First-principles data

When Ba3 O1 Si1 (R-3, No. 148) is calculated with r2SCAN (remark: the magnetic order is undecided), the largest atomic moment is 0.23 μB, the magnetisation is 0.00 T, the size of the spin polarisation at Fermi level is 99 % and the lead of parallel spins over the best other order is 0.0 meV per magnetic atom. We ran r2SCAN on Hf1 N4 Ti1 Zn2(010) surface (Pc, No. 7) and found that its surface energy is 1.74 J/m2. When Ga1 O12 Sb1 Sc1 Ta1 Ti2(010) surface (Cm, No. 8) is calculated with r2SCAN, the ionization energy is 7.98 eV. We ran r2SCAN+rVV10 on tetragonal TlS (I4/mcm) and found that its volume is 25.8 Å³/atom. Experimentally, TlS (I4/mcm) has a volume of 25.76 Å³/atom (diffraction). We ran r2SCAN+D4 with independent particles and HSE06's gap, at 589 nm on Ge1 S2 (P42/nmc, No. 137) and found that its birefringence at 589 nm, if that lies below the direct gap is 0.005 and its refractive index at 589 nm, if that lies below the direct gap is 2.52. We ran r2SCAN on H4 Mo1 V1 (P4/mmm, No. 123) and found that its largest atomic moment is 1.32 μB, its magnetisation is 0.00 T, its size of the spin polarisation at Fermi level is 0.00 % and its lead of parallel spins over the best other order is -103 meV per magnetic atom. When rock salt ScSe is calculated with linear response in PBEsol, the electron-phonon coupling λ is 0.92. We ran r2SCAN, of the electrons alone, at long wavelengths on Ge1 In1 P1 Si1 (Pmn21, No. 31) and found that its birefringence is 0.115 and its refractive index is 3.409. When B1 Be1 Ga1 (F-43m, No. 216) is calculated with r2SCAN, the shear modulus is 116 GPa and the Young's modulus is 275 GPa. We ran r2SCAN+rVV10 on Ga1 Se1 Si3 (P-3m1, No. 164) and found that its formation energy is -0.27 eV/atom. When SrIn2P2 (P63/mmc) is calculated with r2SCAN, the calculated Kane energy of the transition across the least direct gap is 3.18 eV. When IrPTe (P213) (temperature: 300) is calculated with Boltzmann equation in PET-MAD, on a structure that the potential relaxed and DFT didn't, the share of the lattice thermal conductivity that is tunnelling between modes at 300 K by the Boltzmann equation in a learned potential is 0.14 %, the share of the heat-carrying phonons' scattering that is by four-phonon collisions at 300 K by the Boltzmann equation in a learned potential is 5.7 %, the free path beyond which half of the heat is carried at 300 K by the Boltzmann equation in a learned potential is 158.9 nm, the lattice thermal conductivity along a at 300 K by the Boltzmann equation in a learned potential is 37.29 W/(m K), the lattice thermal conductivity along b at 300 K by the Boltzmann equation in a learned potential is 37.29 W/(m K) and the lattice thermal conductivity along c at 300 K by the Boltzmann equation in a learned potential is 37.29 W/(m K). When KHg2AlTe4 (P3121) (temperature: 200) is calculated with r2SCAN, the lattice thermal conductivity in its best direction at 200 K by the Boltzmann equation in r2SCAN is 0.44 W/(m K), the mean lattice thermal conductivity with one isotope of each element at 200 K by the Boltzmann equation in r2SCAN is 0.37 W/(m K), the share of the heat-carrying phonons' scattering that is by four-phonon collisions at 200 K by the Boltzmann equation in r2SCAN is 14.0 %, the free path beyond which half of the heat is carried at 200 K by the Boltzmann equation in r2SCAN is 23.9 nm, the lattice thermal conductivity along a at 200 K by the Boltzmann equation in r2SCAN is 0.44 W/(m K) and the lattice thermal conductivity along b at 200 K by the Boltzmann equation in r2SCAN is 0.44 W/(m K). We ran Boltzmann equation in PET-MAD, on a structure that the potential relaxed and DFT didn't on Ca1 Cl6 Ti1 (P321, No. 150) (temperature: 300) and found that its mean lattice thermal conductivity at 300 K by the Boltzmann equation in a learned potential is 0.82 W/(m K), its lattice thermal conductivity in its best direction at 300 K by the Boltzmann equation in a learned potential is 0.98 W/(m K), its lattice thermal conductivity in its worst direction at 300 K by the Boltzmann equation in a learned potential is 0.75 W/(m K), its ratio of the best direction's lattice thermal conductivity to the worst's at 300 K by the Boltzmann equation in a learned potential is 1.30, its mean lattice thermal conductivity with one isotope of each element at 300 K by the Boltzmann equation in a learned potential is 0.83 W/(m K) and its mean width of the phonons, as a share of their frequency, at 300 K by the Boltzmann equation in a learned potential is 5.16 %. When Mo1 S1 Se1 (P-3m1, No. 164) is calculated with r2SCAN+rVV10, the lattice thermal conductivity along a at 300 K by the Boltzmann equation in r2SCAN is 65.37 W/(m K), the lattice thermal conductivity along b at 300 K by the Boltzmann equation in r2SCAN is 65.37 W/(m K), the lattice thermal conductivity along c at 300 K by the Boltzmann equation in r2SCAN is 1.69 W/(m K), the free path beyond which half of the heat is carried at 300 K by the Boltzmann equation in r2SCAN is 131.7 nm, the mean lattice thermal conductivity with one isotope of each element at 300 K by the Boltzmann equation in r2SCAN is 49.69 W/(m K) and the share of the heat-carrying phonons' scattering that is by four-phonon collisions at 300 K by the Boltzmann equation in r2SCAN is 2.0 %. When As2 Ba1 Cd1 Zn1 (Pnma, No. 62) is calculated with HSE06+D3, the calculated least direct gap is 1.01 eV, the density is 6.46 g/cm³ and the energy above competing phases is 21 meV/atom. We ran r2SCAN on Ge1 Mn2 Si1(10-2) surface (P21, No. 4) and found that its surface energy is 1.34 J/m2. We ran r2SCAN on Au2InGa3 (P-4m2) and found that its bulk modulus is 81 GPa. We ran r2SCAN on Ca1 Ga2 N2(10-10) surface (P63/mmc, No. 194) and found that its ionization energy is 2.62 eV. We ran r2SCAN+rVV10 on In1 Mg1 Sb1 Te1(01-18) surface (R3m, No. 160) and found that its surface energy is 0.50 J/m2. When Cs1 Sb1 Sn1 (Pnma, No. 62) is calculated with r2SCAN, the formation energy is -0.41 eV/atom. We ran r2SCAN on B4 Ge1 O14 Si1 Sr4 (P1, No. 1) and found that its shear modulus is 58 GPa and its Young's modulus is 144 GPa. When Ho3 N2 (P-3m1, No. 164) is calculated with r2SCAN+D4, the volume is 17.7 Å³/atom. When Fe3 Pd1 (Fm-3m, No. 225) is calculated with G0W0@PBEsol, the lifetime of electrons at 2 eV by G0W0 from PBEsol is 2.1 fs, the inelastic mean free path of electrons at 2 eV by G0W0 from PBEsol is 0.9 nm, the inelastic mean free path of electrons at 5 eV by G0W0 from PBEsol is 0.9 nm, the lifetime of holes at 2 eV by G0W0 from PBEsol is 3.4 fs, the inelastic mean free path of holes at 2 eV by G0W0 from PBEsol is 0.6 nm and the ratio of majority to minority electrons' paths at 2 eV by G0W0 from PBEsol is 28.2. When V3MoC4 (P63/mmc) is calculated with r2SCAN, the density is 6.58 g/cm³, the energy above competing phases is 58 meV/atom, the cohesive energy is 6.70 eV/atom and the states at Fermi level is 0.47 per eV per atom. We ran r2SCAN on Co3 Ge3 Si4(111) surface (Im-3m, No. 229) (NM calculation) and found that its work function is 4.50 eV. When N2 Th1 Zn1 (Pnma, No. 62) is calculated with HSE06, the formation energy is -1.03 eV/atom. When Cs1 F3 Zn1(11-26) surface (P63/mmc, No. 194) is calculated with r2SCAN, the ionization energy is 6.47 eV. We ran r2SCAN on Ag1 B1 Mg1 (P-3m1, No. 164) and found that its bulk modulus is 97 GPa. When auricupride (Cu3Au) is calculated with r2SCAN, the root-mean-square Fermi velocity is 10.31 10⁵ m/s, the plasma frequency along a is 7.58 eV, the plasma frequency along b is 7.58 eV and the plasma frequency along c is 7.58 eV. When OsOBr2 (Immm) is calculated with r2SCAN+rVV10, the volume is 20.8 Å³/atom. We ran DD-r2SCANH with spin-orbit coupling on Cs4 F2 O1 (Cmmm, No. 65) and found that its calculated band gap is 3.86 eV.